Calculated properties

cubic BaTiO3 [No. 221], biaxially strained by +2.4% in the (110) plane
functional: rigid-ion Morse (force field)
atomic volume: 13.3 Å3/atom
experiment: unstrained BaTiO3 (Pm-3m): volume = 13.61 Å³/atom (diffraction)

rhombohedral LiNbO3 [No. 161], uniaxially strained by +1.6% along [0001]
functional: PBEsol
atomic volume: 10.6 Å3/atom
experiment: unstrained LiNbO3 (R3c): volume = 10.61 Å³/atom (293 K, diffraction)

CdPSe3 [No. 148], biaxially strained by +1% in the (0001) plane
functional: r2SCAN+D3(BJ)
atomic volume: 25.0 Å3/atom

BaTi2HfO6 [R32]
functional: PBEsol
atomic volume: 12.0 Å3/atom

Hf2TiNbN4 [Cmmm], +0.5% biaxial strain in the (001) plane
functional: SevenNet-0 (machine-learned potential)
atomic volume: 11.2 Å3/atom

wurtzite InN [No. 186]
functional: PBE
atomic volume: 16.0 Å3/atom
experiment: volume = 15.39 Å³/atom (diffraction)

YTiO3 [No. 221]
functional: TPSS
atomic volume: 11.6 Å3/atom
experiment: YTiO3 (Pnma): volume = 11.55 Å³/atom (293 K, diffraction)

hcp Cd [P63/mmc], at 4.5 GPa
functional: PET-OMAD-S (machine-learned potential)
remark: doubtful: the cell's symmetry or starting geometry may have kept it from a lower structure
atomic volume: 19.3 Å3/atom
experiment: Cd (P63/mmc) at ambient pressure: volume = 21.59 Å³/atom (diffraction)

ordered Cd0.5Zn0.5S [No. 156], biaxially strained by +2% in the (10-10) plane
functional: MACE-MPA-0 (machine-learned potential)
atomic volume: 23.6 Å3/atom

ordered Mo0.5W0.5Sb [No. 164]
functional: PBE
atomic volume: 21.7 Å3/atom

GaP [P63/mmc]
functional: rev-vdW-DF2
atomic volume: 24.7 Å3/atom
experiment: GaP (F-43m): volume = 20.24 Å³/atom (diffraction)

Hg5S2Se2Te [No. 160]
functional: PET-OMat-S (machine-learned potential)
atomic volume: 30.4 Å3/atom